formula; space group; case; lab value; method; remark; result
lime (CaO); -; -; static permittivity 11.1 (infrared dielectric response); DFT-HSE06; -; static dielectric constant 14.1
SnP2S6; R3; -; a = 5.999, c = 19.424 Å (layered rhombohedral R3, hexagonal setting); vdW-DF2; -; "lattice constant a 6.254 Å; lattice constant c 20.222 Å"
hcp lutetium; -; -; volume 29.69 Å³/atom (diffraction); LAK; -; volume 30.6 Å³ per atom
indium hydroxide (In(OH)₃); R3̄, no. 148; -; In(OH)3 (Im-3): formation enthalpy -895 kJ/mol (298 K); HSEsol; -; formation energy -1.37 eV per atom
CeMoO4Cl; Pc; -; -; BLYP; -; magnetic moment 0.14 μB per atom
tiemannite (mercury selenide); -; -; volume 28.07 Å³/atom (diffraction); PET-OMATPES (a learned potential that was trained on r2SCAN), at its own relaxed structure and not DFT's; -; volume 29.7 Å³ per atom
double perovskite Ca₂AlTaO₆; -; -; -; r2SCAN+D4; -; formation energy -3.41 eV per atom
KSbSe2; P-1; -; -; r2SCAN+D3; -; "lattice constant a 6.433 Å; lattice constant b 6.436 Å; lattice constant c 12.410 Å; cell angle α 99.37 degrees; cell angle β 99.01 degrees; cell angle γ 103.35 degrees"
ZnMn2O4; I41/amd; -; formation enthalpy -1337 kJ/mol (hetaerolite, 298.15 K); B3LYP; -; formation energy -2.00 eV per atom
yttrium aluminum garnet (YAG); -; -; bulk modulus 186 GPa (garnet); revPBE; -; bulk modulus 160 GPa
chalcopyrite copper gallium sulfide; I4̄2d, no. 122; -; static permittivity 7.6; DFT-r2SCAN; -; static dielectric constant 9.7
europium iron garnet (Eu₃Fe₅O₁₂); Ia3̄d, no. 230; -; shear modulus 74.5 GPa (garnet, 298 K, Hill average of single-crystal stiffnesses), Young's modulus 192.6 GPa (garnet, 298 K, Hill average of single-crystal stiffnesses), Poisson's ratio 0.293 (garnet, 298 K, Hill average of single-crystal stiffnesses), C11 251 GPa (garnet, single crystal, 300 K), C12 107 GPa (garnet, single crystal, 300 K); r2SCAN+U; -; "isotropic shear modulus 72.9 GPa; isotropic Young's modulus 189 GPa; isotropic Poisson's ratio 0.294; elastic constant C11 257 GPa; elastic constant C12 101 GPa; elastic constant C13 101 GPa"
LiNiPO4; Pnma; -; volume 9.81 Å³/atom (diffraction); vdW-DF-cx; -; volume 9.7 Å³ per atom
zinc arsenide (Zn₃As₂); P4₂/nmc, no. 137; at the r²SCAN equilibrium geometry; Zn3As2 (I41/acd): band gap 1.0 eV; CAM-B3LYP; -; theoretical least direct gap 2.76 eV
molybdenum pentafluoride (MoF₅); C2/m, no. 12; -; -; DFT-PBE; it relaxed far from the starting structure; theoretical least direct gap 0.40 eV
Eu₂ZnGe₂OS₆; P4̄2₁m, no. 113; -; a = 9.397, c = 6.159 Å (powder XRD); revPBE; -; "lattice constant a 9.553 Å; lattice constant c 6.262 Å"